At the PBE+D3(BJ) level, RePtS4 in P2/m shows an average volume per atom of 17 Å³/atom. According to r²SCAN, GaAl₇P₈ (gallium aluminum phosphide) in Pm (-2% strain applied along the [010] axis) has a hole conductivity effective mass (directional harmonic mean) of 0.439 m₀, an energy relative to the unstrained structure of 3.675 meV/atom and a uniaxial stress σ (positive in tension) of -2.888 GPa. At the MACE-MPA-0 (machine-learned potential) level, SnSi₅Ge₆ in Cm shows a ΔH_f of 0.1 eV per atom. At the MACE-MPA-0 (machine-learned potential) level, HfZr₂TiSi₈ (hafnium zirconium titanium silicide) in Amm2 shows an average volume per atom of 16 Å³/atom. At the GGA-PBE level, AuAg₃In₃Ga intermetallic in Amm2 shows an average volume per atom of 21 Å³/atom. According to HSE, CdZnO₂ (cadmium zinc oxide) in R3m has a computed VBM–CBM gap of 1.2 eV. At the WC level, InGa₂B₃P₆ in P3m1 (remark: doubtful: it includes the strain energy of another functional's geometry) shows a ΔH_f of 0.2 eV per atom. At the LAK level, Ti₂NbN₃ (titanium niobium nitride) in P3̄m1 (+1.5% strain applied along the [0001] axis) shows a near-Fermi-level density of states (DOS, window half-width ≈ 0.2 eV) of 0.441 states/eV per atom. At the PET-OMAD-S (machine-learned potential) level, Cu2O in R-3m (+1.2% uniaxial strain along [1-100]) shows an average volume per atom of 21 Å³/atom. In the lab, unstrained Cu2O (Pn-3m) shows a volume of 12.96 Å³/atom (diffraction). According to GW (G0W0 from PBE), ZnMgGeSiO₆ in R3 has a computed VBM–CBM gap of 5.5 eV. According to r²SCAN, a 2D form of gallium selenide (isotropic in-plane strain of +2%) has an E_vac − E_CBM of 4.0 eV. At the r²SCAN level, SnSi₃ (tin silicide) in P3m1 (+3.6% strain applied along the [11̄00] axis) shows an average lateral strain of -0.659 %. At the HSEsol level, Cu₂InScO₄ (copper indium scandium oxide) in P3̄m1 (in the Cu₂InAlO₄ lattice) shows a computed lowest direct bandgap of 3.200 eV. At the HSE level, CdZnS₂ (cadmium zinc sulfide) in P6̄m2 shows a computed lowest direct bandgap of 0.533 eV. According to GGA-PBEsol, TiHf₂GeO₈ in P2 (-0.75% strain applied along the [001] axis) (remark: doubtful) has an electron band mass of 1.12 m₀. At the LDA level, PbZnTe2 in P3m1 (remark: doubtful: it includes the strain energy of another functional's geometry) shows a ΔH_f of -0.2 eV per atom.